{"formula": "monoclinic BiIn2YSeS3", "sg": "No. 6", "xc": "r2SCAN", "volume [Å³ per atom]": 28.0}
{"formula": "monoclinic GaInAlBAs4", "sg": "No. 6", "xc": "PBEsol", "volume [Å³ per atom]": 21.4}
{"formula": "monoclinic Ta4P4Te3Se", "sg": "No. 5", "xc": "PET-MAD-S 1.6 (machine-learned potential)", "volume [Å³ per atom]": 19.1}
{"formula": "rhombohedral Cd5Mg2Se2Te5", "sg": "No. 160", "xc": "SevenNet-0 (machine-learned potential)", "shear modulus (Hill average) [GPa]": 10.49, "Young's modulus (Hill average) [GPa]": 28.67, "elastic constant C11 [GPa]": 49.92, "elastic constant C12 [GPa]": 27.86, "elastic constant C13 [GPa]": 27.10, "elastic constant C33 [GPa]": 60.30}
{"formula": "Cd5Se3Te2", "sg": "Imm2", "case": "+1.6% biaxial strain in the (010) plane", "xc": "HSE06", "longest distance from Cd to its first shell of neighbours [Å]": 2.849, "strain normal to the (010) plane [%]": -1.394}
{"formula": "RuB2", "sg": "Pmmn", "case": "-0.5% biaxial strain in the (100) plane", "xc": "r2SCAN+SOC", "volume [Å³ per atom]": 8.9, "experiment": "unstrained RuB2 (Pmmn): volume = 8.97 Å³/atom (diffraction)"}
{"formula": "NaBe4Sb3", "sg": "R-3m", "xc": "r2SCAN+rVV10", "density of states within about 0.2 eV of the Fermi level [states/eV per atom]": 0.085}
{"formula": "hexagonal SnGaZr4N2", "sg": "No. 187", "xc": "rev-vdW-DF2", "density of states within about 0.2 eV of the Fermi level [states/eV per atom]": 0.450}